Formula & Symmetry & Case & Theory & Remark & Result & lab value \\
\hline
Be$_3$O$_4$Zn & #121 & - & revPBE & - & calculated smallest direct gap 4.338 eV & - \\
ReSTe & P-6m2 & - & PBE+D3(BJ) & - & volume 20.1 Å³ per atom & ReSTe (F-43m): volume 21.19 Å³/atom (diffraction) \\
hexagonal Co$_2$Ge & - & pressure: 4.5 GPa & PBEsol & - & density of states within about 0.2 eV of the Fermi level 1.027 states/eV per atom & - \\
BiSb5Te9 & - & sheet, +1% uniaxial strain along a shortest lattice vector & PBE & - & hole mass (harmonic mean over directions) 0.610 m_e; energy relative to the unstrained cell 0.548 meV/atom; uniaxial stress, positive in tension 0.534 N/m & - \\
HfO$_8$Sn$_2$Ti & #156 & - & PBEsol & - & mean electron effective mass 5.42 electron masses & - \\
Bi$_2$Pt & #157 & - & PBE & - & volume 27.2 Å³ per atom & Bi2Pt (Pa-3): volume 25.08 Å³/atom (diffraction) \\
Cd$_3$MgO$_4$ & #156 & -1% uniaxial strain parallel to [0001] & AM05 & - & volume 15.3 Å³ per atom & - \\
Al$_2$LaO$_6$Sc & #164 & - & PBE & - & formation energy -3.11 eV per atom & - \\
rock-salt BrRb & #225 & pressure: 1 GPa & r2SCAN & - & mean electron effective mass 0.38 electron masses & - \\
Sn2STe & P4/mmm & - & PBE & - & lowest optical phonon at the zone centre (negative if imaginary) -118.9 cm⁻¹ & - \\
Ta3NbC4 & Pm-3m & - & PBE & doubtful: it includes the strain energy of another functional's geometry & formation energy -0.63 eV per atom & - \\
Al$_3$GaO$_8$Zn$_2$ & #8 & ε$_{biax}$ = +0.8% in the (100) plane & PBEsol & doubtful & hole mass (harmonic mean over directions) 1.481 m_e & - \\
GeO$_4$Sn & #65 & - & PET-MAD-S 1.6 (machine-learned potential) & - & volume 10.7 Å³ per atom & - \\
SiZr & #216 & - & PBE & doubtful: it includes the strain energy of another functional's geometry & energy relative to the Pnma structure 1355 meV/atom & - \\
BiBr$_6$CuK$_2$ & #225 & in the unit cell of K$_2$CuBiI$_6$ & r²SCAN+D3(BJ) & - & calculated smallest direct gap 1.396 eV & - \\
C$_2$Fe$_3$ & #139 & +1.5% (001) biaxial strain, out-of-plane dimension fixed & PBE & - & net magnetic moment 0.87 μB per atom & - \\
La4CoCd & F-43m & - & PBE & - & volume 29.3 Å³ per atom & - \\
Ge$_2$Si & #119 & +2% (110) biaxial strain, out-of-plane dimension fixed & PET-MAD-S 1.6 (machine-learned potential) & without LO-TO splitting & highest zone-center phonon frequency 383 cm⁻¹ & - \\
Co$_5$CuSe$_8$ & #216 & - & PBEsol & - & density of states within about 0.4 eV of the Fermi level 0.559 states/eV per atom & - \\
GeSSe & P3m1 & - & LDA & - & elastic constant C44 10.84 GPa; Poisson's ratio (Hill average) 0.287 & - \\
In & #225 & - & r2SCAN & - & volume 26.3 Å³ per atom & In (I4/mmm): volume 25.49 Å³/atom (diffraction) \\
GeHfO$_4$ & #59 & in the unit cell of HfZrO$_4$ & PBE & - & mean distance to the nearest neighbour 2.013 Å; mean distance from the Ge site to its 4 nearest neighbours 1.994 Å & - \\
Cd$_2$MgS$_5$Zn$_2$ & #160 & pressure: 4 GPa & rVV10+U & - & mean electron effective mass 0.18 electron masses & - \\
CTa & #189 & - & r2SCAN & - & bulk modulus 273 GPa & CTa (Fm-3m): bulk modulus 330 GPa \\